AgAl8 in I4/mmm, (100) facet, 12.8-Å-thick slab; PET-OMAD-S (machine-learned potential); surface energy σ 1.09 J m-2
ordered Hf0.8Ti0.2N in I4/m, (001) facet, 8.9-Å-thick slab; r2SCAN+SOC; calculated Eg 0.00 eV
MgRuNiGa in F-43m, neutral Ni-on-Ga antisite, 32-atom cell, from the pure elements; r2SCAN+rVV10 (remark: doubtful: it includes the strain energy of another functional's geometry); E_f 2.00 eV
orthorhombic copper metagermanate in Pmma, Al_Cu center, site fraction 1/8; r2SCAN0 (remark: not the ground state; doubtful: the moment doesn't fit the electron count, so bands are partly filled on this k-mesh); calculated largest gap near EF 3.643 eV; calculated HOMO-LUMO gap 0.000 eV; total magnetic moment per cell 6.25 μ_B; max. atomic spin moment ms 0.812 μ_B [lab value: undoped CuGeO3 (orthorhombic chain germanate, Pmma): band gap 3.5 eV (optical absorption)]